DFT results

[r2SCAN+D3(BJ)] GaS in R3m, No. 160: volume = 21 Å³ per atom [experiment: GaS (P63/mmc): volume = 21.57 Å³/atom (diffraction)]
[EAM (force field)] Au4Al in I4/m, No. 87 (remark: doubtful: it relaxed to a cell whose proportions differ from the given one's by over 8%): volume = 17 Å³ per atom [experiment: Au4Al (P213): volume = 16.59 Å³/atom (diffraction)]
[r2SCAN+D3(BJ)] CdBe3S3Se in Pmm2, No. 25: volume = 17 Å³ per atom
[vdW-DF3-opt1] V2In in I4/mmm, No. 139: volume = 16 Å³ per atom
[MACE-MPA-0+D3(BJ) (machine-learned potential)] ScInS2 in R-3m, -1% biaxial strain in the (0001) plane: volume = 21 Å³ per atom
[DFT-HSE06] Mn3Pt in Pm-3m, No. 221 (remark: doubtful): volume = 16 Å³ per atom
[DFT-r2SCAN] ordered AlP0.25As0.5Sb0.25 in R3m, No. 160, at 3 gigapascals: volume = 23 Å³ per atom
[MS0] VWIrNi in Pmmm: volume = 13 Å³ per atom
[DFT-HSE06] Al3BP3Sb in P3m1, No. 156, at 6 gigapascals: volume = 19 Å³ per atom
[HISS] Fe2CoPtNi2 in P4mm, No. 99 (remark: doubtful: the cell isn't fully relaxed): volume = 13 Å³ per atom
[PET-OMAD-S (machine-learned potential)] LaSc2Ga2N5 in R-3m: volume = 12 Å³ per atom
[PET-OMAD-S (machine-learned potential)] ordered InP0.4As0.4Sb0.2 in I-4m2, No. 119: volume = 28 Å³ per atom
[DFT-HSE06] Ta3PdZn2 in P4/mmm, No. 123: volume = 16 Å³ per atom
[r2SCAN+rVV10] Ba5Au2O8 in I4/mmm, No. 139: volume = 17 Å³ per atom
[DFT-PBEsol] Si2Ge3C in Imm2: volume = 18 Å³ per atom
[DFT-PBEsol] B1 MgTe: volume = 26 Å³ per atom [experiment: MgTe (P63mc): volume = 32.42 Å³/atom (diffraction)]